When GeSi5N8 (F-43m) is calculated with HSE06, the computed smallest direct gap is 4.939 eV. We ran r2SCAN+rVV10 on GeSi5C6 (Pmm2) and found that its computed smallest direct gap is 1.662 eV. Experimentally, KTaO3 (Pm-3m) has a smallest direct gap of 4.35 eV (single crystal, spectroscopic ellipsometry). We ran RS-DDH on perovskite KTaO3 (started as P4mm) and found that its computed smallest direct gap is 4.548 eV. We ran HSE06 on BeHg3TeS3 (R3m) (-0.8% uniaxial strain along [1-100]) and found that its computed smallest direct gap is 1.258 eV, its energy relative to the unstrained cell is 0.258 meV/atom and its uniaxial stress, positive in tension is -0.417 GPa.